Computed values

1. Rb₂S₃ (Cmc2₁): r2SCAN+rVV10 volume 29 Å³/atom; vs measured: volume = 30.28 Å³/atom (diffraction)
2. LiSb(BF₄)F₃ (Pmn2₁): PBE volume 16 Å³/atom
3. CsI₃ (Pnma): PBE volume 54 Å³/atom; vs measured: volume = 47.45 Å³/atom (diffraction)
4. GeReF₈ (P4/mbm): r2SCAN+rVV10 volume 12 Å³/atom
5. Ti₃Ga (Pm3̄n): PBE volume 16 Å³/atom; vs measured: Ti3Ga (P63/mmc): volume = 16.54 Å³/atom (diffraction)
6. Rb₂OsTaO₆ (Imma): r2SCAN+rVV10 volume 15 Å³/atom
7. RbLiHfO₃ (Cmcm): r2SCANh volume 15 Å³/atom
8. RbLuCdF₆ (P3̄): r²SCAN volume 15 Å³/atom
9. BaZnBi₂ (I4/mmm): r2SCAN+rVV10 volume 32 Å³/atom
10. BaNi6Sb2 (Cmcm): r²SCAN volume 17 Å³/atom
11. Ca₂Co₂GaC (Immm): r²SCAN volume 18 Å³/atom
12. LaPt4Si2 (P42/mnm): PBE volume 17 Å³/atom
13. HfO₂ (R3̄): r²SCAN volume 21 Å³/atom; vs measured: HfO2 (P21/c): volume = 11.53 Å³/atom (diffraction)
14. KMn2Zn2As3 (P4mm): HSE06 volume 23 Å³/atom
15. Bi₂Sn₂Se₅ (P3̄m1): r2SCAN+rVV10 volume 28 Å³/atom
16. BaC₂O₄F₂ (Ccce): r²SCAN volume 14 Å³/atom
17. β-NiUO₄: r2SCAN+U volume 12 Å³/atom
18. Li₄O(SO₄) (C2): r2SCANh volume 10 Å³/atom
19. Sc6NiSi3 (Pmmm), no spin: PBE volume 19 Å³/atom
20. K₅Th₂F₁₃ (Cmc2₁): r²SCAN volume 16 Å³/atom
21. RbNb₂O₄ (Cmc2₁): PBEsol volume 15 Å³/atom
22. Cs2BaS2 (Ibam): r2SCAN+rVV10 volume 43 Å³/atom
23. KZnBi (P6₃/mmc): HSE06 volume 34 Å³/atom
24. CuReO₄ (I4̄): r²SCAN volume 23 Å³/atom
25. AgCrTiSe₄ (Ima2): r²SCAN volume 22 Å³/atom
26. NaPbP2Se6 (R3): r²SCAN volume 28 Å³/atom
27. CuAs2O6 (C2/m): r²SCAN volume 10 Å³/atom
28. KLiTe (P4/nmm): r2SCAN+rVV10 volume 29 Å³/atom; vs measured: volume = 30.12 Å³/atom (diffraction)
29. CuTiS₂ (P3m1): r²SCAN volume 17 Å³/atom
30. NiMn₂F₆ (P4₂/mnm): r2SCAN+U volume 12 Å³/atom
31. PuNb₂Si₂Sb₂ (I4/mmm): PBE volume 20 Å³/atom
32. Li₂Rh (Fm3̄m): r²SCAN volume 16 Å³/atom